Simulation summary

Experimentally, BaSe3 (P-421m) has a volume of 28.15 Å³/atom (diffraction). With MS-PBEl, we obtain for monoclinic BaSe$_{3}$ (Pc, no. 7) (remark: doubtful: it relaxed to a cell whose proportions differ from the given one's by over 8%) a volume per atom of 34 Å³ per atom. In the lab, unstrained SrSiO3 (C2/c) shows a volume of 14.87 Å³/atom (293 K, diffraction). With rigid-ion Morse (force field), we obtain for pseudowollastonite-type SrSiO$_{3}$ (ε$_{biax}$ = +1.2% in the (001) plane) a volume per atom of 16 Å³ per atom.